First-principles data

Q: What does r²SCAN give for Y₅Mo₂C₇ [#65]?
A: The elastic tensor component C44 is 117 GPa, the elastic tensor component C55 is 39.9 GPa and the elastic tensor component C66 is 65.7 GPa.

Q: What does r²SCAN+rVV10 give for C₆H₁₁N₂O₄P [#20]?
A: The volume per atom is 8.9 Å3/atom.
As measured, C6H11N2O4P (C2221) has a volume of 9.71 Å³/atom (293 K, diffraction).

Task: estimate the r²SCAN result for Ca₂IrSi [#38].
Answer: DOS at the Fermi level 0.44 per eV per atom

Task: estimate the r²SCAN result for HoCu4In [F-43m].
Answer: reflectivity (450 nm) 62 %, reflectivity (550 nm) 71 %, reflectivity (633 nm) 74 % and reflectivity (650 nm) 74 %

Q: What does r²SCAN+rVV10 give for La₄AsSe₃ [#221]?
A: The ΔE_f is -2.20 eV atom⁻¹.

Task: estimate the r²SCAN+rVV10 result for Cs₃Ce₂US₆ [#12].
Answer: conduction-band density-of-states effective mass 0.76 mₑ, N_c at 300 K 1.7e+19 cm^-3, E(next same-spin CB) − E(lowest CB) 0.30 eV, absolute energy difference between the majority- and minority-spin conduction band edges 0.20 eV, effective mass (holes) 47 mₑ and m_dh* 16 mₑ

Task: estimate the r²SCAN+rVV10 result for C₁₄H₉ClN₂O₂S [#2].
Answer: elastic tensor component C44 6.4 GPa, elastic tensor component C55 11.6 GPa, elastic tensor component C66 3.7 GPa, elastic tensor component C14 -1.6 GPa, elastic tensor component C15 -0.2 GPa and elastic tensor component C16 1.4 GPa

Task: estimate the r²SCAN result for SrLaAu [#63].
Answer: average Sr Bader charge 1.30 e, average La Bader charge 0.36 e and average Au Bader charge -1.66 e

Task: estimate the r²SCAN result for Y8AsP3Se4 [R-3m].
Answer: unscreened Drude plasma energy 4.31 eV, minimum Drude plasma frequency over polarization directions 3.64 eV, lowest-energy plasmon 1.77 eV, transparency window width above the plasmon energy 0.43 eV, solar energy absorption of an opaque layer 56 % and luminous transmittance of a 10 nm thick film 78 %

Q: What does r²SCAN give for Zr₄C₃ [#12]?
A: The elastic tensor component C11 is 337 GPa, the elastic tensor component C12 is 95.4 GPa, the elastic tensor component C13 is 89.5 GPa, the elastic tensor component C22 is 344 GPa, the elastic tensor component C23 is 91.3 GPa and the elastic tensor component C33 is 339 GPa.

Q: What does r²SCAN+rVV10 give for rubidium magnesium chloride [#194]?
A: The average Rb Bader charge is 0.89 e, the average Mg Bader charge is 1.74 e and the average Cl Bader charge is -0.88 e.

Task: estimate the r²SCAN result for Hf₆PdAs₂ [#189].
Answer: distance between the nearest hafnium and palladium atoms 2.64 Å and distance between the nearest hafnium and arsenic atoms 2.82 Å

Task: estimate the r²SCAN result for Sr2AgAu3Ga4 [P-4m2].
Answer: interband imaginary permittivity ε″ at 3 eV 5.5 and interband imaginary permittivity ε″ at 5 eV 5.9

Task: estimate the HSE06 result for Rb₃Ce₃PuS₈ [#166].
Answer: theoretical E_g (direct) 1.18 eV

Q: What does r²SCAN shifted to the HSE06 gap give for Li₅SbS₄Cl₂ [#38]?
A: The n (E ∥ a, λ = 589 nm) is 2.10, the index of refraction along b at a wavelength of 589 nm is 2.11 and the refractive index n_c at 589 nm is 2.15.

Q: What does r²SCAN+rVV10 give for Sn₃Br₅F [#12]?
A: The distance between the nearest tin and fluorine atoms is 2.25 Å and the distance between the nearest tin and bromine atoms is 2.66 Å.

Task: estimate the r²SCAN result for LiPuRuRh [F-43m].
Answer: interband imaginary permittivity ε″ at 0.5 eV 52, interband imaginary permittivity ε″ at 0.75 eV 43, interband imaginary permittivity ε″ at 1 eV 37, interband imaginary permittivity ε″ at 1.25 eV 34, interband imaginary permittivity ε″ at 1.5 eV 26 and interband imaginary permittivity ε″ at 2 eV 32

Task: estimate the r²SCAN result for NiRuCuGe [#216].
Answer: DOS at the Fermi level 0.47 per eV per atom

Task: estimate the r²SCAN result for PdAuAl [Cmcm].
Answer: 4d orbital population per Pd atom (occupied states) 9.4, DOS-weighted average of E − E_F over occupied Pd 4d states -3.31 eV, 5d orbital population per Au atom (occupied states) 9.6, DOS-weighted average of E − E_F over occupied Au 5d states -5.42 eV, 3p orbital population per Al atom (occupied states) 2.3 and DOS-weighted average of E − E_F over occupied Al 3p states -4.61 eV

Q: What does r²SCAN+rVV10 give for Tl₉BiTe₆ [#87]?
A: The average Tl Bader charge is 0.39 e, the average Bi Bader charge is 0.78 e and the average Te Bader charge is -0.72 e.

Q: What does r²SCAN give for Ce₂TaIr₄Si₃ [#115]?
A: The 5d orbital population per Ir atom (occupied states) is 8.0, the DOS-weighted average of E − E_F over occupied Ir 5d states is -3.51 eV, the 3p orbital population per Si atom (occupied states) is 2.8 and the DOS-weighted average of E − E_F over occupied Si 3p states is -4.02 eV.

Task: estimate the r²SCAN+U+rVV10 result for Mn3(SeO3)4 [P-1].
Answer: in-plane electron effective mass 5.7 mₑ, conduction-band density-of-states effective mass 3.1 mₑ, N_c at 300 K 1.4e+20 cm^-3, E(next same-spin CB) − E(lowest CB) 0.07 eV, absolute energy difference between the majority- and minority-spin conduction band edges 1.81 eV and effective mass (holes) 7.1 mₑ

Q: What does r²SCAN give for Ca2PbMgTe4 [P2/m]?
A: The r2SCAN band gap before spin-orbit correction is 2.01 eV.

Task: estimate the r²SCAN+U result for AcNiRuO6 [P312].
Answer: theoretical E_g (direct) 1.00 eV and theoretical band gap including spin-orbit coupling 0.94 eV